Neutral H in an interstitial position in Ba<sub>4</sub>SrSn<sub>3</sub>O<sub>12</sub> (Im-3m) (supercell size: 40 atoms) was studied in DFT-PBEsol, where its DOS near E<sub>F</sub> (about ±0.4 eV) equals 0.713 states/eV per atom. P substituting for S in ZrS (P4/nmm) (1 in 16) was studied in DFT-PBEsol, where its substitution energy E<sub>sub</sub> equals 0.47 eV. a (10-10)-oriented TiCu<sub>2</sub> surface (P6/mmm) (thickness t = 10.9 Å) was studied in DFT-HSE06, where its calculated E<sub>gap</sub> equals 0.00 eV. In substituting for Sb in Ca5Sb3 (P63/mcm) (1 in 12) was studied in MS-PBEl, where its DOS near E<sub>F</sub> (about ±0.4 eV) equals 0.269 states/eV per atom. a (101)-oriented Ta<sub>4</sub>WMn<sub>5</sub> surface (P4/mmm) (thickness t = 11.8 Å) was studied in HSE12, where its E<sub>vac</sub> − E<sub>F</sub> equals 3.97 eV. a (010)-oriented LaCo<sub>2</sub>Zn<sub>5</sub> surface (Immm) (thickness t = 3.6 Å) was studied in DFT (LDA), where its E<sub>vac</sub> − E<sub>F</sub> equals 4.17 eV. a (110)-oriented BeCdO<sub>2</sub> surface (I-42d) (thickness t = 8.2 Å) was studied in r2SCAN+rVV10, where its calculated E<sub>g</sub>^dir equals 2.227 eV. Fe<sub>7</sub>PdB<sub>4</sub> (Imma) (middle pair) was studied in DFT-r2SCAN, where its DOS near E<sub>F</sub> (about ±0.4 eV) equals 0.437 states/eV per atom, its degree of spin polarisation around E<sub>F</sub> equals -42.02 %, its total spin magnetic moment of the cell equals 33.39 Bohr magnetons, its highest spin magnetic moment among all atomic sites equals 2.660 Bohr magnetons and its defect pairing energy (negative when pairing is favourable) equals -0.154 eV. WCo3Al2 (P4/mmm) was studied in optB88-vdW, where its DOS near E<sub>F</sub> (about ±0.2 eV) equals 0.466 states/eV per atom. a (100)-oriented Cd<sub>4</sub>HgO<sub>5</sub> surface (C2/m) (thickness t = 9.6 Å) was studied in optPBE-vdW, where its E<sub>vac</sub> − E<sub>F</sub> equals 5.23 eV. a (10-10)-oriented La<sub>3</sub>IrNi<sub>2</sub>Zn<sub>3</sub> surface (P-62m) (thickness t = 18.5 Å) was studied in DFT-HSE06 (remark: doubtful: it includes the strain energy of another functional's geometry), where its specific surface energy equals 1.06 J m-2. Within AM05, Mg<sub>2</sub>TiO<sub>4</sub> (magnesium orthotitanate) (P-1) (remark: doubtful) is found to have an electron effective mass of 2.21 m_e. Within DFT-r2SCAN, a (10-10)-oriented Ca<sub>3</sub>AuIn<sub>3</sub>Ge<sub>2</sub> surface (P-62m) (thickness t = 6.3 Å) is found to have a mean nearest-neighbour distance of 2.885 Å, a separation of the film's two opposite outermost atomic planes of 5.285 Å and a min. internuclear distance of 2.762 Å. Within PET-OMAD-S (machine-learned potential), Ga substituting for Ge in Cr3Ge (Pm-3n) (1 in 8) is found to have a substitution energy E<sub>sub</sub> of 0.33 eV. A neutral As interstitial in FeAsO4 (C2) (24-atom cell) was studied in DD-RSH-CAM (remark: doubtful), where its calculated maximum gap around the Fermi energy equals 3.838 eV. Experimentally, Ga2O3 (C2/m) has a volume of 10.44 Å³/atom (273 K, diffraction). corundum-type gallium oxide was studied in DFT-HSE06, where its atomic volume equals 9.6 A^3/atom.